crystal, space group, system, theory, remark, result, measured
AgAuPt7Pd2, No. 8, -0.5% biaxial strain in the (010) plane, DFT-PBEsol, -, "density of states within about 0.4 eV of the Fermi level 1.292 states/eV per atom; energy relative to the unstrained cell 0.383 meV/atom; mean in-plane stress, positive in tension -0.886 GPa", -
ReNbZr2S8, No. 44, -, DFT (r2SCAN), -, density of states within about 0.4 eV of the Fermi level 0.303 states/eV per atom, -
Ga3B2SbN3As3, No. 157, at 4.5 GPa, DFT-PBEsol, -, density of states within about 0.4 eV of the Fermi level 0.197 states/eV per atom, -
VWO4, No. 109, -, DFT (LDA), -, density of states within about 0.4 eV of the Fermi level 0.414 states/eV per atom, -
CeSi2, I41/amd, -, DFT-PBEsol, "doubtful: the average over energy may be far from the value at the Fermi level itself, and can even change the other way", density of states within about 0.4 eV of the Fermi level 2.000 states/eV per atom, -
SnPdTi6, No. 147, -, DFT (r2SCAN), -, density of states within about 0.4 eV of the Fermi level 1.083 states/eV per atom; energy relative to the Pm-3 order -22.23 meV/atom, -
Pd7Mn, No. 139, -, mBEEF, doubtful, density of states within about 0.4 eV of the Fermi level 1.076 states/eV per atom, -
ordered Sr0.75Ca0.25Ag2, No. 5, at 0.5 GPa, DFT (r2SCAN), -, density of states within about 0.4 eV of the Fermi level 0.372 states/eV per atom, -
Ca2FeO3Cl, P4/nmm, +2% biaxial strain in the (001) plane, DFT (LDA), -, density of states within about 0.4 eV of the Fermi level 0.310 states/eV per atom; spin polarisation near the Fermi level -72.47 %; largest spin moment on one atom 3.822 μB, "unstrained Ca2FeO3Cl (P4/nmm): ordered moment = 3.89 μB (for Fe, 4 K, neutron powder diffraction)"
ZrSc2Sr3O9, No. 164, -, DFT-PBEsol, -, density of states within about 0.4 eV of the Fermi level 0.730 states/eV per atom, -
HfVSi4C6, Cm, -, DFT-PBEsol, -, density of states within about 0.4 eV of the Fermi level 0.282 states/eV per atom; spin polarisation near the Fermi level 47.84 %; largest spin moment on one atom 0.711 μB, -
TaSe5, Cmcm, -1% biaxial strain in the (100) plane, rVV10, -, "density of states within about 0.4 eV of the Fermi level 0.413 states/eV per atom; energy relative to the unstrained cell 0.985 meV/atom; mean in-plane stress, positive in tension -0.648 GPa", -
PdNbSi, No. 62, "+2% biaxial strain in the (001) plane, other dimensions held", r2SCAN+SOC, -, density of states within about 0.4 eV of the Fermi level 0.539 states/eV per atom, -
In4Au5AgSb4, No. 2, +1% biaxial strain in the (100) plane, mBEEF, -, density of states within about 0.4 eV of the Fermi level 0.377 states/eV per atom, -
Hg2Eu, No. 191, -, DFT-PBEsol, -, density of states within about 0.4 eV of the Fermi level 2.094 states/eV per atom; spin polarisation near the Fermi level 74.89 %; shear modulus (Hill average) 20.16 GPa; Young's modulus (Hill average) 52.93 GPa; largest spin moment on one atom 6.851 μB; Poisson's ratio (Hill average) 0.313, -
RuW3N4, No. 42, -, DFT-PBEsol, -, density of states within about 0.4 eV of the Fermi level 0.422 states/eV per atom, -